First-principles data

Q: What does r2SCAN give for gamma-Ge3N4 in Fd-3m?
A: The lattice parameter a is 8.215 angstrom, the density is 6.563 g/cc, the ⟨d_NN⟩ is 1.921 angstrom, the minimum first-shell coordination distance d_min of Ge is 1.894 angstrom and the longest Ge–X distance (X = first-shell neighbor) is 1.990 angstrom.
Experimentally, it has a = 8.213 Å (powder, X-ray diffraction) and a density of 6.57 g/cm³ (γ, spinel).

Q: What does PET-MAD-S 1.6 (machine-learned potential) give for MgGaTlSe2Te2 in C2 (+1.5% shear strain between [001] and [010])?
A: The energy relative to the unstrained structure is 0.472 meV atom⁻¹ and the shear stress σ_s is 0.323 GPa.

Task: estimate the B3LYP result for ordered Cd0.25Zn0.75S in Amm2 (-0.8% biaxial strain in the (001) plane).
Answer: theoretical smallest direct gap 3.112 eV
When Cd0.25Zn0.75S (alloy, P63mc) is measured, the band gap is 3.2 eV (film, optical absorption).

Task: estimate the B3LYP result for BaSiP2O8 in C2/m (-1% uniaxial strain along [010]).
Answer: theoretical energy gap 7.7 eV

Task: estimate the PBEsol result for CsZnInBr6 in P312.
Answer: hole conductivity effective mass (directional harmonic mean) 1.548 mₑ, arithmetic mean of the Voigt and Reuss shear moduli 6.00 GPa, Hill-averaged Young's modulus 15.91 GPa, second-order elastic constant C11 29.63 GPa, second-order elastic constant C12 13.34 GPa and second-order elastic constant C13 9.97 GPa

Task: estimate the HSEsol result for MoPt2-type VPt2 in Immm (-2.25% biaxial strain in the (010) plane).
Answer: atomic volume 14 A^3/atom
In experiments on unstrained VPt2 (Immm), the volume is 14.39 Å³/atom (diffraction).

Task: estimate the PET-OMAD-S (machine-learned potential) result for Sn2Si3C4Ge in R3m (at 3 GPa).
Answer: lowest ω_opt(Γ) (< 0 if imaginary) 64.37 cm⁻¹

Task: estimate the SevenNet-0 (machine-learned potential) result for HfAu4Ag in C2/m (remark: without LO-TO splitting).
Answer: highest phonon wavenumber at q = 0 (without LO–TO splitting) 129 cm⁻¹

Task: estimate the HSE06 result for LuTiNO2 in I212121.
Answer: theoretical smallest direct gap 2.792 eV

Task: estimate the r2SCAN result for K4AuHCl2 in P2/m.
Answer: electron band mass 0.55 mₑ

Q: What does PBEsol give for CaNiSiGe2 in I4mm?
A: The incompressibility is 94 GPa.

Q: What does PET-OMat-S (machine-learned potential) give for ordered W0.5Mo0.5N in Amm2 (remark: without LO-TO splitting)?
A: The highest phonon wavenumber at q = 0 (without LO–TO splitting) is 602 cm⁻¹.